Formula & Space group & System & Method & Remark & Cell volume per atom [Å3/atom] & measured \\
\hline
KLiNb2Se6 & R32 & - & MACE-MPA-0 (machine-learned potential) & - & 25 & - \\
rhombohedral W$_2$Ta$_5$C$_7$ & R-3m, rhombohedral & +2.25% biaxial strain in the (0001) plane & PBE & - & 11 & - \\
monoclinic Cu$_5$In$_3$O$_4$ & Cm, monoclinic & at 4.5 GPa & MACE-MPA-0 (machine-learned potential) & - & 15 & - \\
orthorhombic ZrHf$_2$GeO$_8$ & Pmm2, orthorhombic & - & PET-OMat-S (machine-learned potential) & - & 11 & - \\
cubic titanium monosilicide (TiSi) & Fm-3m, cubic & - & PBE & - & 17 & - \\
tetragonal TiSnPb$_2$O$_6$ & P4mm, tetragonal & - & SevenNet-l3i5+D3(BJ) (machine-learned potential) & - & 13 & - \\
orthorhombic PtHfSi & Pnma, orthorhombic & -1% biaxial strain in the (001) plane & PET-OMAD-S (machine-learned potential) & - & 16 & unstrained PtHfSi (Pnma): volume 15.91 Å³/atom (diffraction) \\
monoclinic KSbSe$_2$ & P2/c, monoclinic & -4.5% biaxial strain in the (100) plane & PET-MAD-S 1.6 (machine-learned potential) & - & 31 & unstrained KSbSe2 (P-1): volume 30.48 Å³/atom (diffraction) \\
monoclinic PdPtTi$_2$Si$_4$ & Pm, monoclinic & at 10 GPa & r2SCAN & - & 14 & - \\
hexagonal Ni2In & P63/mmc & at 6 GPa & PBE & - & 14 & Ni2In (P63/mmc) at ambient pressure: volume 13.56 Å³/atom (diffraction) \\
AgAl4 & P-6m2 & -2% biaxial strain in the (11-20) plane & EAM (force field) & doubtful: it relaxed to a cell whose proportions differ from the given one's by over 8% & 17 & - \\
trigonal GaBP$_2$ & P3m1, trigonal & - & PBEsol & - & 16 & - \\